Benchmark for zircon DyVO4

C11
- calculated, PBE0: 254 GPa
- calculated, BEEF-vdW: 224 GPa
- calculated, PBE+D3: 252 GPa
- calculated, PBE: 231 GPa
- calculated, r2SCAN: 265 GPa
- calculated, revPBE+D3: 250 GPa
- calculated, HSE06: 252 GPa
- calculated, rVV10: 251 GPa
- calculated, LDA: 287 GPa
- calculated, optB88-vdW: 256 GPa
- calculated, LAK: 251 GPa
- calculated, HSE06+D3: 279 GPa
- calculated, PBEsol: 258 GPa
- calculated, PBE+U: 230 GPa
- expt.: 242 GPa

Lattice constant c
- calculated, PBE: 6.306 Å
- calculated, PBE0: 6.254 Å
- calculated, MS2: 6.253 Å
- calculated, HSE06: 6.253 Å
- calculated, r2SCAN: 6.269 Å
- calculated, LDA: 6.173 Å
- calculated, r²SCAN+D3: 6.257 Å
- calculated, BLYP: 6.374 Å
- calculated, HSE06+D3: 6.223 Å
- calculated, SCAN: 6.26 Å
- calculated, PBEsol: 6.229 Å
- calculated, optB86b-vdW: 6.28 Å
- calculated, B3LYP: 6.318 Å
- calculated, revPBE+D3: 6.297 Å
- expt.: 6.31 Å (zircon type)
- expt.: 6.288 Å (diffraction)

Volume
- calculated, HSEsol: 12.9 Å³/atom
- calculated, HSE06+D3: 12.94 Å³/atom
- calculated, r²SCAN, at 300 K with vibrations: 13.33 Å³/atom
- calculated, revPBE+D3: 13.38 Å³/atom
- calculated, PBE0: 13.23 Å³/atom
- calculated, PBEsol: 13.16 Å³/atom
- calculated, r2SCAN: 13.27 Å³/atom
- calculated, PBE+D3: 13.34 Å³/atom
- calculated, revPBE: 13.9 Å³/atom
- calculated, PBE: 13.6 Å³/atom
- calculated, vdW-DF-cx: 13.22 Å³/atom
- calculated, HSE06: 13.23 Å³/atom
- calculated, RPBE: 14.01 Å³/atom
- calculated, LDA: 12.72 Å³/atom
- expt.: 13.42 Å³/atom (diffraction)
- expt.: 13.34 Å³/atom (diffraction)

C66
- calculated, PBE0: 19.1 GPa
- calculated, HSE06: 19.2 GPa
- calculated, LDA: 16.9 GPa
- calculated, PBE: 18.4 GPa
- calculated, B3LYP: 20.3 GPa
- calculated, SCAN: 18.4 GPa
- calculated, HSEsol: 18.3 GPa
- calculated, vdW-DF2: 18.4 GPa
- calculated, BLYP: 19.9 GPa
- calculated, PBEsol: 17.3 GPa
- calculated, revTPSS: 16.4 GPa
- calculated, RPBE: 19.3 GPa
- calculated, r²SCAN+rVV10: 17.1 GPa
- calculated, r2SCAN: 18.2 GPa
- expt.: 15 GPa

Band gap
- calculated, SOGGA: 0.00 eV
- calculated, TASK: 0.00 eV
- calculated, LDA (VWN): 0.00 eV
- calculated, PBEsol: 0.00 eV
- calculated, r2SCAN: 0.69 eV
- calculated, r²SCAN+U, with Dy³⁺ and U = 5 eV, on the r²SCAN structure: 3.32 eV
- calculated, optB86b-vdW+U: 3.24 eV
- calculated, v2-sregTM: 0.37 eV
- calculated, PBEsol+SOC: 0.00 eV
- calculated, HSE06: 3.90 eV
- calculated, r²SCAN+SOC: 0.28 eV
- calculated, HSE03: 3.69 eV
- calculated, HSEsol: 3.70 eV
- calculated, PBEsol+U: 3.11 eV
- expt.: 3.72 eV (optical gap, roughly, at an unstated temperature, by diffuse reflectance, on a polycrystal)

Lattice constant a
- calculated, revTPSS: 7.154 Å
- calculated, revPBE+D3: 7.142 Å
- calculated, HSE06: 7.127 Å
- calculated, PBE: 7.193 Å
- calculated, LDA: 7.033 Å
- calculated, PBEsol: 7.121 Å
- calculated, r²SCAN+rVV10: 7.095 Å
- calculated, PBE0: 7.125 Å
- calculated, MS2: 7.11 Å
- calculated, r²SCAN+D3: 7.099 Å
- calculated, r2SCAN: 7.121 Å
- calculated, r²SCAN0: 7.083 Å
- calculated, vdW-DF2: 7.273 Å
- calculated, BEEF-vdW: 7.22 Å
- expt.: 7.12 Å (powder XRD)
- expt.: 7.145 Å (zircon type)
- expt.: 7.143 Å (zircon)
- expt.: 7.143 Å (diffraction)